First-principles data

With r²SCAN, we obtain for Al2 B2 In1 N5 in R3m, no. 160 a hole mass (harmonic mean over directions) of 0.728 m_e. Calculations on Mo1 S3 Te1 W1 in P3m1, no. 156 (+3% equibiaxial strain in (0001), other strain components zero) with PBE+D3(BJ) yield an energy relative to the unstrained cell of 23.96 meV/atom and a mean in-plane stress, positive in tension of 6.626 GPa. With PBE+D3, we obtain for Cu2 In2 S3 Se1 in C2, no. 5 ((001)-plane biaxial strain: -1.5%) an energy relative to the unstrained cell of 3.086 meV/atom and a mean in-plane stress, positive in tension of -1.400 GPa. With GGA-PBE, we obtain for Hf3 N4 Zr1 in Imm2, no. 44 a density of states within about 0.2 eV of the Fermi level of 0.252 states/eV per atom. Calculations on Ge1 O4 Sn1 in I4_1md, no. 109 ((001)-plane biaxial strain: -1.5%) with GGA-PBEsol yield a strain normal to the (001) plane of 1.025 %. With r²SCAN, we obtain for Cd1 S1 Se1 Zn1 in P3m1, no. 156 a lattice constant a of 4.060 Å, a lattice constant c of 13.48 Å, a density of 4.987 g/cm³, a mean distance to the nearest neighbour of 2.441 Å, a shortest distance from Cd to its first shell of neighbours of 2.523 Å and a longest distance from Cd to its first shell of neighbours of 2.638 Å. Calculations on Al1 B7 N6 Sb2 in Pm, no. 6 with PBE+D3(BJ) yield a volume of 13.1 Å³ per atom. Calculations on CaF2 (calcium fluoride) in Fm-3m, no. 225 (uniaxial strain ∥ [110]: -1.5%) with PET-OMAD-S (machine-learned potential) yield a volume of 13.2 Å³ per atom. Experimentally, unstrained CaF2 (Fm-3m) has a volume of 13.50 Å³/atom (100 K, diffraction). Calculations on GeY2S4 in I-4m2 with LAK yield a calculated band gap of 1.73 eV. With PBE+U, we obtain for Al12 Eu1 Li16 in I-43m, no. 217 an energy of formation of -0.12 eV per atom. With SevenNet-l3i5 (machine-learned potential), we obtain for Ca2ZrPbO6 in P4/mmm an energy of formation of -2.26 eV per atom. Calculations on Mo1 Nb1 in P2/m, no. 10 with PBE+D2 yield a volume of 16.8 Å³ per atom. Calculations on Pb2Sn4Se3Te3 in P2/m (-3.6% biaxial strain in the (001) plane) with GGA-PBEsol yield a lattice constant a of 7.261 Å, a lattice constant b of 4.209 Å, a lattice constant c of 11.15 Å, a density of 7.354 g/cm³, a mean distance to the nearest neighbour of 3.003 Å and a shortest distance from Te to its first shell of neighbours of 3.052 Å. Calculations on Al1 As2 Ga4 In1 P4 in Cm, no. 8 ((100)-plane biaxial strain: -1%) with GGA-PBEsol yield a longest distance from Al to its first shell of neighbours of 2.436 Å and a strain normal to the (100) plane of 0.513 %. Calculations on Al3 In1 N4 in I4/mmm, no. 139 with PET-OMAD-S (machine-learned potential) yield a bulk modulus of 230 GPa. With AM05, we obtain for Mg1 S6 Sb2 Ti1 in R3, no. 146 a mean electron mass of 1.22 electron masses.